Simulation summary

DFT (r2SCAN) run on B2NAs [C2/m], -3% biaxial strain in the (001) plane finished: DOS near EF (about ±0.2 eV) = 0.105 states/eV per atom
WC run on lanthanum zinc gallium arsenide (LaZn2GaAs) [#129] finished: DOS near EF (about ±0.2 eV) = 0.281 states/eV per atom
DFT (PBE) run on CuPdNiGa intermetallic [#216] finished: DOS near EF (about ±0.2 eV) = 0.545 states/eV per atom, avg. Fermi velocity vF = 5.518 10⁵ m/s
DFT (PBE) run on CoNiSi2 [Pmn21], +2% biaxial strain in the (001) plane, other dimensions held finished: DOS near EF (about ±0.2 eV) = 0.349 states/eV per atom
BLYP run on Mo (molybdenum) finished: DOS near EF (about ±0.2 eV) = 0.691 states/eV per atom, avg. Fermi velocity vF = 7.425 10⁵ m/s, shear modulus (VRH average) = 98.40 GPa, VRH Young's modulus = 259.0 GPa, elastic stiffness constant C11 = 410.0 GPa, elastic stiffness constant C12 = 146.8 GPa; vs lab value: shear modulus 116 GPa (bcc), Young's modulus 324 GPa (bcc), C11 460 GPa (bcc), C12 176 GPa (single crystal, 293 K, ultrasonic)
DFT (PBEsol) run on ordered W0.5Mo0.5 [#74], started as C2/m finished: DOS near EF (about ±0.2 eV) = 0.531 states/eV per atom, ΔE relative to Imma = 0.15 meV per atom
DFT (PBEsol) run on δ-niobium nitride finished: DOS near EF (about ±0.2 eV) = 0.479 states/eV per atom, shear modulus (VRH average) = 136.9 GPa, VRH Young's modulus = 361.6 GPa, elastic stiffness constant C11 = 715.2 GPa, elastic stiffness constant C12 = 146.2 GPa, elastic stiffness constant C44 = 79.86 GPa; vs lab value: shear modulus 165 GPa (Voigt average of elastic constants measured by neutron scattering), Young's modulus 400 GPa (sound velocity), C11 608 GPa (295 K, neutron scattering), C12 134 GPa (295 K, neutron scattering), C44 117 GPa (295 K, neutron scattering)
DFT (PBE) run on Pt2Cu3Al5 intermetallic [#123], +1.5% biaxial strain in the (001) plane, other dimensions held (remark: doubtful) finished: DOS near EF (about ±0.2 eV) = 0.325 states/eV per atom
DFT (PBEsol) run on PtNiRu2 intermetallic [#12] finished: DOS near EF (about ±0.2 eV) = 1.431 states/eV per atom, avg. Fermi velocity vF = 3.046 10⁵ m/s, ħω_p (directional average) = 6.265 eV, (ρλ)_avg over directions = 5.433 10⁻¹⁶ Ω m²
PW91 run on PdPt3 [R-3m] finished: DOS near EF (about ±0.2 eV) = 1.781 states/eV per atom, avg. Fermi velocity vF = 3.712 10⁵ m/s
revPBE run on zirconium tin telluride (ZrSnTe4), sheet finished: DOS near EF (about ±0.2 eV) = 0.339 states/eV per atom
DFT (PBEsol) run on InSe [P63/mmc] finished: DOS near EF (about ±0.2 eV) = 0.322 states/eV per atom, avg. Fermi velocity vF = 7.853 10⁵ m/s, ΔE relative to I4/mcm = 0.92 meV per atom
LAK run on Ag7In3 [P3m1], +1.6% uniaxial strain along [0001] finished: DOS near EF (about ±0.2 eV) = 0.317 states/eV per atom
DFT (r2SCAN) run on Ti4CN3 [#12], +2.25% biaxial strain in the (001) plane, other dimensions held finished: DOS near EF (about ±0.2 eV) = 0.383 states/eV per atom, elastic strain energy = 19.76 meV per atom, average in-plane stress (tensile positive) = 14.16 GPa
DFT (r2SCAN) run on fluorite-type niobium dihydride finished: DOS near EF (about ±0.2 eV) = 0.318 states/eV per atom, avg. Fermi velocity vF = 5.632 10⁵ m/s
DFT (PBEsol) run on InSnO3Br [#47], +2.4% biaxial strain in the (001) plane (remark: doubtful) finished: DOS near EF (about ±0.2 eV) = 0.169 states/eV per atom, elastic strain energy = 15.21 meV per atom
DFT (PBE) run on Pb3Ge3Si4 [#44], on the lattice of Sn3Ge3Si4 finished: DOS near EF (about ±0.2 eV) = 0.168 states/eV per atom
r²SCAN+rVV10 run on Sn3CGe2 [I-4m2] finished: DOS near EF (about ±0.2 eV) = 0.135 states/eV per atom
DFT (PBE) run on AuInSn2 intermetallic [#164] finished: DOS near EF (about ±0.2 eV) = 0.372 states/eV per atom, avg. Fermi velocity vF = 9.313 10⁵ m/s, shear modulus (VRH average) = 11.85 GPa, VRH Young's modulus = 32.25 GPa, elastic stiffness constant C11 = 64.93 GPa, elastic stiffness constant C12 = 35.67 GPa
DFT (PBEsol) run on HfWO4 [P4/mmm], -0.75% uniaxial strain along [001] finished: DOS near EF (about ±0.2 eV) = 0.648 states/eV per atom, elastic strain energy = 0.962 meV per atom, σ_uniaxial (tensile > 0) = -3.933 GPa
rVV10 run on NaLi2CuMoSe4 [#111] (remark: not the ground state; doubtful) finished: DOS near EF (about ±0.2 eV) = 0.281 states/eV per atom, spin polarization near the Fermi level = 79.64 %
PBE+SOC run on δ-tungsten mononitride, +0.8% biaxial strain in the (0001) plane finished: DOS near EF (about ±0.2 eV) = 0.532 states/eV per atom, avg. Fermi velocity vF = 6.473 10⁵ m/s
DFT (r2SCAN) run on palladium nickel silicide (PdNiSi2) [#31] finished: DOS near EF (about ±0.2 eV) = 0.276 states/eV per atom
DFT (r2SCAN) run on GaAlAs2 [P-3m1] finished: DOS near EF (about ±0.2 eV) = 0.323 states/eV per atom, avg. Fermi velocity vF = 6.957 10⁵ m/s
DFT (PBE) run on platinum silver tin antimonide (PtAgSnSb) [#31] finished: DOS near EF (about ±0.2 eV) = 0.483 states/eV per atom
DFT (PBEsol) run on C54 titanium disilicide, -1% uniaxial strain along [001] finished: DOS near EF (about ±0.2 eV) = 0.356 states/eV per atom, elastic strain energy = 1.979 meV per atom, σ_uniaxial (tensile > 0) = -4.305 GPa
DFT (r2SCAN) run on MgY2NiAg intermetallic [#65] (remark: doubtful) finished: DOS near EF (about ±0.2 eV) = 0.638 states/eV per atom
DFT (LDA) run on ordered Si0.5Ge0.5 [#166] finished: DOS near EF (about ±0.2 eV) = 0.455 states/eV per atom, avg. Fermi velocity vF = 11.07 10⁵ m/s
DFT (PBE) run on Co2Ir2GeSi3 [#6] finished: DOS near EF (about ±0.2 eV) = 0.354 states/eV per atom
DFT (r2SCAN) run on Cu2OSe [C2] finished: DOS near EF (about ±0.2 eV) = 0.408 states/eV per atom, avg. Fermi velocity vF = 4.836 10⁵ m/s
rev-vdW-DF2 run on TaMo7 intermetallic [#12], at 16 GPa finished: DOS near EF (about ±0.2 eV) = 0.552 states/eV per atom
r²SCAN+rVV10 run on TiW intermetallic [#65], -1% biaxial strain in the (001) plane finished: DOS near EF (about ±0.2 eV) = 1.289 states/eV per atom, avg. Fermi velocity vF = 4.282 10⁵ m/s